Computed values

Experimentally, Pr2O3 (P-3m1) has an optical gap of 3.9 eV (at an unstated temperature, on a single crystal). When trigonal Pr2O3 in No. 164 (ε_biax = -3.6% in the (11-20) plane) is calculated with GGA-PBEsol, the calculated band gap is 0.00 eV.

We ran AM05 on tetragonal MoRu2Ni in No. 123 (uniaxially strained by +0.8% along [100]) and found that its calculated band gap is 0.00 eV.